monoclinic SbSe₂ (space group C2/m), biaxially strained by +3% in the (001) plane
functional: PET-OMat-S+D3(BJ) (machine-learned potential)
mean atomic volume: 28.4 A^3/atom

trigonal PtNa₂C₆N₆ (space group P3̄1m), biaxially strained by +0.5% in the (0001) plane
functional: DFT-PBEsol
mean atomic volume: 17.2 A^3/atom

tetragonal Co₃Ni (space group P4/mmm)
functional: MACE-MPA-0 (machine-learned potential)
mean atomic volume: 11.1 A^3/atom

hexagonal Ti₂Se (space group P6₃/mmc)
functional: r²SCAN+SOC
mean atomic volume: 17.5 A^3/atom
measured: Ti2Se (Pnnm): volume 16.46 Å³/atom (diffraction)